Calculated properties

Within PBEsol+SOC, WCo2Cu (I4/mmm) (on the lattice of WRh2Cu) is found to have a net spin moment of 0.00 μB per atom.
ordered In0.5Ga0.5BiS (Cm) (+2.25% [001]/[010] shear strain) was studied in rVV10, where its wavenumber of the lowest-lying optical phonon at the Brillouin zone centre (negative if imaginary) equals 39.68 cm⁻¹.
Mo2Ag2Cu (I4mm) was studied in DFT (PBEsol), where its density of states within about 0.2 eV of the Fermi energy equals 0.686 states/eV per atom, its polycrystalline shear modulus in the Voigt-Reuss-Hill approximation equals 62.75 GPa, its Young's modulus (Voigt–Reuss–Hill average) equals 169.7 GPa, its elastic modulus C11 equals 349.6 GPa, its elastic modulus C12 equals 96.98 GPa and its elastic modulus C13 equals 152.6 GPa.
rock salt cadmium sulphide ((110) in-plane biaxial strain of -0.5%) was studied in HSE06 hybrid DFT (remark: without LO-TO splitting), where its highest phonon wavenumber at q = 0 (without LO–TO splitting) equals 138 cm⁻¹. Measurements on CdS (F-43m) find a highest zone-centre phonon of 246 cm⁻¹ (film, 4.1 nm, 100 K, in situ resonant Raman).
ZnC4H4Se2S2 (C2) was studied in PET-MAD-S 1.6 (machine-learned potential), where its atomic volume equals 17.9 A^3/atom.
Within MACE-MPA-0 (machine-learned potential), Sc3Sb2S (P-3m1) (remark: without LO-TO splitting) is found to have a highest phonon wavenumber at q = 0 (without LO–TO splitting) of 230 cm⁻¹.
Within PET-OMAD-S+D3(BJ) (machine-learned potential), Ba2HfSe4 (I4/mmm) (+1.5% biaxial strain in the (001) plane, other dimensions held) is found to have a wavenumber of the lowest-lying optical phonon at the Brillouin zone centre (negative if imaginary) of 25.38 cm⁻¹.
Within rVV10, TlGaSSe (P63mc) is found to have a wavenumber of the lowest-lying optical phonon at the Brillouin zone centre (negative if imaginary) of 15.87 cm⁻¹.
Within PET-OMat-S (machine-learned potential), Lu2O2Te (P-3m1) (+1% (10-10) biaxial strain, out-of-plane dimension fixed) is found to have an energy difference ΔE with respect to the unstrained lattice of 2.936 meV/atom and an average in-plane normal stress (+ tensile, − compressive) of 2.507 GPa.
InIBr2 (Cm) was studied in rVV10 (remark: doubtful), where its directionally averaged hole effective mass (harmonic mean) equals 1.602 m_0.
zirconium monotelluride (ZrTe) (P4/nmm) ((001) in-plane biaxial strain of -2.4%) was studied in optB88-vdW, where its average in-plane normal stress (+ tensile, − compressive) equals -4.890 GPa.
AuAg2Zn (P4/mmm) (at the lattice parameters of AuCu2Zn) was studied in DFT (PBEsol), where its intrinsic resistivity at 300 K equals 3.3 μΩ cm.
CH5NO2 (Pc) (external pressure of 1 GPa) was studied in HSE06+D3(BJ), where its wavenumber of the lowest-lying optical phonon at the Brillouin zone centre (negative if imaginary) equals 60.02 cm⁻¹.
K2CaCdSb2 (P-4m2) was studied in r2SCAN meta-GGA, where its atomic volume equals 34.8 A^3/atom.
Within AM05, MnP-type nickel monosilicide is found to have an atomic volume of 11.7 A^3/atom. In experiments on it, the volume is 12.09 Å³/atom (diffraction).
Within HISS, ordered MgScMo0.5W0.5O4 (C2/m) (remark: not the ground state) is found to have an electron band mass of 0.63 m_0.
Within OFR2, Au (Fm-3m) (+3% uniaxial strain along [001]) is found to have an atomic volume of 17.2 A^3/atom. Experiment gives unstrained Au (Fm-3m) a volume of 16.96 Å³/atom (diffraction).
Within DFT (PBEsol), NaLiLaScTe4 (P2/m) (remark: doubtful) is found to have a static relative permittivity of 19.7.
Ta2WO8 (Cm) was studied in DFT (PBEsol), where its atomic volume equals 13.8 A^3/atom.
Within DFT (PBEsol), Mn2Ni3Cu (P4/mmm) is found to have a ΔEf of -0.06 eV per atom.
Within HSE06 hybrid DFT, ordered EuCuSi0.5Ge0.5 (P-6m2) (at the lattice parameters of Ca2Cu2SiGe) (remark: doubtful: it relaxed to a cell whose proportions differ from the given one's by over 8%) is found to have a net spin moment of 2.30 μB per atom.
CdHgZn2Te4 (I-4) was studied in HSE06 hybrid DFT, where its calculated density equals 6.193 g/cm³, its mean NN distance equals 2.710 angstrom, its unit-cell edge length a equals 6.363 angstrom, its unit cell dimension c equals 12.64 angstrom and its average Te-site bond length (4 nearest neighbors) equals 2.752 angstrom.
rock salt hafnium nitride (Fm-3m) was studied in r2SCAN meta-GGA, where its atomic volume equals 11.6 A^3/atom. In experiments on it, the volume is 11.53 Å³/atom (diffraction).
Within HSE06 hybrid DFT, Li2TiF6 (P-31m) (on the lattice of Li2HfF6) is found to have a theoretical Eg of 6.78 eV.